Computed values

Ti3Ni2PdGe3 (space group Amm2) was studied in HSEsol, where its volume equals 13.9 Å³/atom.
Within SOGGA, Mo3B2 (space group P4/mbm) is found to have a volume of 11.1 Å³/atom.
Y4CNS2 (space group P2/m) was studied in PET-OMat-S (machine-learned potential), where its volume equals 18.3 Å³/atom.
HfNb3PdIn (space group P1) was studied in r²SCAN, where its volume equals 18.4 Å³/atom.
ReIr5 (space group Cmmm) was studied in HSE, where its volume equals 14.1 Å³/atom.
Within HSE, Cd4SSe2Te (space group P2/m) is found to have a volume of 23.6 Å³/atom.
Within GGA-PBEsol, Ca2NI (space group P63/mmc) is found to have a volume of 22.0 Å³/atom.
Within GGA-PBEsol, Li2SnF6 (lithium hexafluorostannate) (space group P-31m) is found to have a volume of 10.8 Å³/atom.
Within LDA, CdTe (cadmium telluride) is found to have a volume of 32.8 Å³/atom. In experiments on CdTe (F-43m), the volume is 34.01 Å³/atom (diffraction).
Ba3ZnCdSb4 (space group Cm) was studied in r²SCAN, where its volume equals 34.7 Å³/atom.
Within r²SCAN, AgAsSe (space group P-3m1) is found to have a volume of 25.8 Å³/atom.
Within TM, AlN (space group F-43m) (-3% uniaxial strain along [110]) is found to have a volume of 10.2 Å³/atom. In experiments on unstrained AlN (P63mc), the volume is 10.43 Å³/atom (diffraction).
CaMgAl (space group P-62m) was studied in GGA-PBEsol, where its volume equals 25.0 Å³/atom.
Within PET-MAD-S 1.6+D3(BJ) (machine-learned potential), BiSb3S4F4 (space group Pm) is found to have a volume of 18.7 Å³/atom.
In2Sn2BiSb (space group P-4m2) was studied in SOGGA, where its volume equals 31.3 Å³/atom.
SnP3 (space group Pmm2) was studied in PBEsol+D3(BJ), where its volume equals 17.9 Å³/atom. When SnP3 (R-3m) is measured, the volume is 20.65 Å³/atom (diffraction).
Within PET-OMat-S (machine-learned potential), InCdAs2 (space group P2/m) is found to have a volume of 25.5 Å³/atom.
Mg2Zn2STe3 (space group Pmm2) was studied in LDA, where its volume equals 27.4 Å³/atom.
Within rMS-RPBEl, AlSe (space group Immm) is found to have a volume of 20.2 Å³/atom.
Within SevenNet-l3i5+D3(BJ) (machine-learned potential), CsIO3 (cesium iodate) (space group R3m) is found to have a volume of 20.8 Å³/atom. When it is measured, the volume is 20.37 Å³/atom (296 K, diffraction).
Sn4S6TeSe (space group P3m1) was studied in optPBE-vdW, where its volume equals 26.1 Å³/atom.
SrLaAg2Sn2 (space group P-3m1) was studied in MS-PBEl, where its volume equals 27.7 Å³/atom.
InYAl (space group P6_3/mmc) was studied in OFR2, where its volume equals 22.4 Å³/atom.
wurtzite cadmium sulphide (space group P6_3mc) (+1.5% biaxial strain in the (0001) plane) was studied in r²SCAN, where its volume equals 25.9 Å³/atom. When unstrained CdS (P63mc) is measured, the volume is 25.12 Å³/atom (diffraction).